Computed values

| compound | space group | system | lab value | functional | remark | atomic volume [Å3/atom] |
|---|---|---|---|---|---|---|
| C5MoSi4 | P3m1 | - | - | PET-OMAD-S (machine-learned potential) | - | 10.8 |
| Ni (nickel) | - | - | volume 10.94 Å³/atom (293 K, diffraction) | optB88-vdW | - | 10.8 |
| BiFe2O6Ti | R3 | -1.6% uniaxial strain along [0001] | - | MACE-MPA-0 (machine-learned potential) | - | 12.1 |
| S4Se2Sn3 | P-3m1 | P-3m1 order with 17% unlike pairs | - | DFT-LDA | - | 22.7 |
| C15 NbCo2 | Fd-3m | +3% biaxial strain in the (001) plane | unstrained NbCo2 (Fd-3m): volume 12.95 Å³/atom (diffraction) | DFT (PBE) | - | 13.1 |
| zinc-blende AlAs | F-43m | - | volume 22.67 Å³/atom (diffraction) | DFT (PBE) | - | 23.5 |
| LiBi | P4/mmm | +0.8% uniaxial strain along [100] | - | DFT (PBEsol) | doubtful: the k-mesh, or the interpolation on it, may be too coarse | 23.0 |
| As3Ga4Sb | R3m | -0.8% biaxial strain in the (0001) plane | - | DFT-LDA | - | 23.6 |